PET-OMAD-S (machine-learned potential) gives AlGaP2 (P-4m2) a volume of 20.3 Å³/atom.
DFT (LDA) predicts that rutile ZnF2 (P42/mnm) has a calculated smallest direct gap of 3.383 eV. Experiment gives ZnF2 (P42/mnm) a band gap of 7.0 eV.
PET-OMAD-S (machine-learned potential) gives VFe2Al (Fm-3m) a bulk modulus of 223 GPa.
DFT-PBEsol gives NaNGeO (R3m) a volume of 17.5 Å³/atom.
DFT-PBEsol predicts that MgZnSe2 (R-3m) (+2.25% shear strain between [11-20] and [0001]) (remark: without LO-TO splitting) has a highest zone-center phonon frequency of 270 cm-1.
WC predicts that ceria (cerium(IV) oxide) (-1.5% biaxial strain in the (001) plane) has an energy relative to the unstrained cell of 7.809 meV/atom and a mean in-plane stress, positive in tension of -6.223 GPa.
PET-OMat-S (machine-learned potential) gives trigonal TiNbN (P3m1) an elastic constant C44 of 62.54 GPa, a Poisson's ratio (Hill average) of 0.321, a longitudinal speed of sound in a polycrystal of 6.961 km/s, a transverse speed of sound in a polycrystal of 3.578 km/s and an elastic Debye temperature of 505.1 K.
MS2 gives cubic scandium trifluoride a volume of 16.6 Å³/atom. When it is measured, the volume is 16.15 Å³/atom (300 K, diffraction).
GLLB-SC gives zinc-blende BP (F-43m) a hole mass (harmonic mean over directions) of 0.284 m_e.
DFT (LDA) predicts that HgZn2SeTe2 (I-4m2) has a volume of 26.9 Å³/atom.
GFN1-xTB (tight binding) predicts that cubic Cu4BrCl3 (P-43m) has a longitudinal speed of sound in a polycrystal of 4.177 km/s, a transverse speed of sound in a polycrystal of 1.711 km/s and an elastic Debye temperature of 206.8 K.
DFT-PBEsol predicts that rock salt potassium bromide has a bulk modulus of 16 GPa. Experimentally, it has a bulk modulus of 14.8 GPa (NaCl structure, 298 K, adiabatic).
r²SCAN+D3(BJ) predicts that brucite MgH2O2 (P-3m1) has a lattice constant a of 3.118 Å, a lattice constant c of 4.575 Å, a density of 2.515 g/cm³, a mean distance to the nearest neighbour of 1.186 Å, a shortest distance from Mg to its first shell of neighbours of 2.077 Å and a longest distance from Mg to its first shell of neighbours of 2.077 Å. As measured, it has a = 3.147, c = 4.769 Å (brucite) and a density of 2.4 g/cm³ (brucite, synthetic).
DFT-PBEsol gives cubic tantalum metal (Im-3m) (-1.5% biaxial strain in the (001) plane) a density of 17.21 g/cm³, a mean distance to the nearest neighbour of 2.831 Å, a shortest distance from Ta to its first shell of neighbours of 2.831 Å, a longest distance from Ta to its first shell of neighbours of 2.831 Å and a strain normal to the (001) plane of 1.870 %. Experimentally, unstrained Ta (Im-3m) has a density of 16.7 g/cm³.
DFT-PBEsol predicts that hcp sodium has a volume of 36.4 Å³/atom. As measured, it has a volume of 37.81 Å³/atom (5 K, diffraction).
DFT-r2SCAN predicts that trigonal AgPdSn2 (P-3m1) has a volume of 21.5 Å³/atom.